Q: What does r²SCAN give for Bi3O3(AsO4) (R3m)?
A: The cell volume per atom is 15.5 Å3/atom.

Q: What does HSEsol give for Ag2Hg2PdF18 (silver mercury palladium fluoride) (P-3, trigonal)?
A: The formation energy is -0.98 eV/atom.

Task: estimate the r2SCAN+rVV10 result for Rb6IrAu5Sb4 (rubidium iridium gold antimonide) (P2/m, monoclinic).
Answer: calculated density 7.05 g/cm3, signed distance to the hull of all other phases (positive above) 121 meV/atom and E_coh 3.05 eV/atom

Task: estimate the r2SCAN+rVV10 result for PdTeS (P3m1).
Answer: cell volume per atom 20.4 Å3/atom

Task: estimate the r²SCAN result for Lu2ZnGa2O7 (lutetium zinc gallium oxide) (P6_3mc, hexagonal).
Answer: bulk elastic modulus 181 GPa

Task: estimate the r²SCAN result for TaMoGaB2 (tantalum molybdenum gallium boride) (Pmmn, orthorhombic).
Answer: net magnetic moment μ 0.00 Bohr magnetons per atom

Q: What does r²SCAN give for beta-VTeO4 (P21/c) (remark: the magnetic order is undecided)?
A: The largest atomic magnetic moment is 0.69 μ_B, the Js is 0.14 T and the energy by which FM order is favored over the best competing order is 0.0 meV per magnetic atom.

Q: What does HSE06 give for Li2HgGeO4 (Pmn2_1, orthorhombic)?
A: The calculated VBM–CBM gap is 2.81 eV.

Q: What does r²SCAN give for Mn8Pd15Ge8H (F-43m, cubic)?
A: The largest atomic magnetic moment is 4.06 μ_B, the Js is 0.84 T, the spin polarization ratio at the Fermi energy (absolute value) is 23 % and the energy by which FM order is favored over the best competing order is 14 meV per magnetic atom.

Q: What does r2SCANh give for Lu4Ta12O35S (Cm, monoclinic)?
A: The calculated Eg (with SOC) is 3.47 eV, the calculated density is 9.00 g/cm3 and the signed distance to the hull of all other phases (positive above) is 45 meV/atom.

Q: What does r²SCAN give for intermetallic Cr2IrPt (Cmcm, orthorhombic)?
A: The calculated density is 14.63 g/cm3, the signed distance to the hull of all other phases (positive above) is 52 meV/atom, the E_coh is 5.26 eV/atom and the electronic density of states at the Fermi level N(EF) is 0.57 per eV per atom.

Task: estimate the r2SCAN+rVV10 result for a (001)-oriented surface of Ga(TeO3)(OH) (P2_1/m, monoclinic).
Answer: VBM depth below vacuum 6.07 eV

Task: estimate the r²SCAN result for ScB4 (scandium boride) (P4/mbm, tetragonal).
Answer: shear modulus 106 GPa and Young's modulus 266 GPa

Q: What does r²SCAN give for Be2SnSiN4 (I-4)?
A: The calculated density is 4.76 g/cm3 and the E_coh is 5.21 eV/atom.

Q: What does r²SCAN give for Co2NbAl (P63/mmc)?
A: The shear modulus is 97 GPa and the Young's modulus is 245 GPa.

Task: estimate the GGA-PBEsol result for Th3Pd20Ge6 (thorium palladium germanide) (Fm-3m, cubic).
Answer: shear modulus 35 GPa and Young's modulus 99 GPa

Q: What does r2SCAN+U give for La2ZnNiO6 (P21/c)?
A: The calculated lowest direct bandgap is 1.48 eV.

Task: estimate the r²SCAN result for the (010) surface of Zn3CoSe4 (Pmc21).
Answer: surface energy σ 0.38 J/m^2

Q: What does r2SCAN+rVV10 give for stannite Cu2HgSiTe4 (I-42m)?
A: The formation energy is -0.13 eV/atom.

Task: estimate the the Bethe-Salpeter equation (on r2SCAN's bands) result for potassium thioantimonite (K3SbS3) (P2_13, cubic) (gap: HSE06).
Answer: BSE-calculated electron–hole binding energy of the lowest-lying spin-singlet exciton 1.143 eV, E(first bright exciton) − E(S1) 56 meV, energy spacing from the lowest singlet exciton (S1) to the first nondark one 56 meV, first bright exciton's total oscillator strength 0.56 per nm³, oscillator strength of the first bright exciton along its strongest polarization direction 0.6 per nm³ and energy of the lowest singlet exciton relative to the lowest triplet 382.0 meV

Task: estimate the r2SCAN+U result for LiZn5Ni24O30 (lithium zinc nickel oxide) (C2/m, monoclinic).
Answer: shear modulus 99 GPa and Young's modulus 256 GPa

Task: estimate the r²SCAN result for CaCu2O4 (calcium copper oxide) (Ibam, orthorhombic).
Answer: Wulff-averaged surface energy 0.56 J/m^2, area fraction of the dominant facet family in the Wulff shape 66 %, equilibrium morphology flatness 1.82, elongation of the equilibrium crystal shape 1.09, ECS sphericity 0.80 and ΔEf (5 nm particle) -1.371 eV/atom

Q: What does r²SCAN give for Zr3Ni3Sb4 (zirconium nickel antimonide) (I-43d, cubic)?
A: The cell volume per atom is 18.8 Å3/atom.
In experiments on Zr3Ni3Sb4 (I-43d), the volume is 18.60 Å³/atom (295 K, diffraction).

Task: estimate the GGA-PBEsol result for Ti3V2Si3 (titanium vanadium silicide) (P6_3/mcm, hexagonal).
Answer: cell volume per atom 14.0 Å3/atom